Computed values

According to LDA, CaZnF4 in I41/amd has a volume of 11.2 Å³/atom. Measurements on CaZnF4 (I41/a) find a volume of 13.00 Å³/atom (diffraction).
At the PBE level, ZrMo3Fe3Ge6 in Cmm2 (remark: not the ground state) shows a volume of 15.5 Å³/atom.
At the PBEsol level, AuCuSn8 in C222 shows a volume of 24.5 Å³/atom.
At the SevenNet-l3i5 (machine-learned potential) level, MgZnO2 in R3m shows a volume of 12.3 Å³/atom.
According to EAM (force field), TiCu in P4/nmm (-1.5% biaxial strain parallel to (001)) has a volume of 14.7 Å³/atom. In experiments on unstrained TiCu (P4/nmm), the volume is 14.22 Å³/atom (diffraction).
At the LDA level, Y2In3GaAs6 in Pmm2 (P = 4 GPa) shows a volume of 20.9 Å³/atom.
According to SCAN, VTaSi2 in Pmmm has a volume of 14.1 Å³/atom.
At the PET-OMat-S (machine-learned potential) level, HfWN2 in P-6 (-0.75% biaxial strain parallel to (0001)) shows a volume of 11.6 Å³/atom.
According to PBE, TaAg3 in Pm-3m has a volume of 18.1 Å³/atom.
At the PBEsol level, Cs2AuTlI6 in P4/mmm (P = 4 GPa) shows a volume of 36.5 Å³/atom.
According to PBE, thallous chloride in F-43m has a volume of 46.6 Å³/atom. Measurements on TlCl (Pm-3m) find a volume of 29.68 Å³/atom (diffraction).
At the AM05 level, HfNb3 in P4/mmm shows a volume of 18.6 Å³/atom.
According to LDA, epsilon-iron monosilicide has a volume of 10.5 Å³/atom.
At the LDA level, ZnAuAlO4 in R3m (P = 8 GPa) shows a volume of 10.6 Å³/atom.
At the MACE-MPA-0 (machine-learned potential) level, α-Zr in P63/mmc (+3% biaxial strain in the (10-10) plane) shows a volume of 24.2 Å³/atom. As measured, unstrained Zr (P63/mmc) has a volume of 23.28 Å³/atom (diffraction).
According to PBE+D3(BJ), orthorhombic tridymite (silicon dioxide) in C2221 (+1.2% biaxial strain parallel to (001)) has a volume of 13.6 Å³/atom. Experiment gives unstrained SiO2 (C2221) a volume of 15.08 Å³/atom (diffraction).